DFT results

1. WMoS2Se2 (space group P-6m2), -0.75% uniaxial strain along [1-100]: DFT-LDA calculated band gap 0.79 eV; vs measured: WMoS2Se2 (alloy, P63/mmc): optical gap 1.74 eV (nanostructure, UV-Vis absorbance)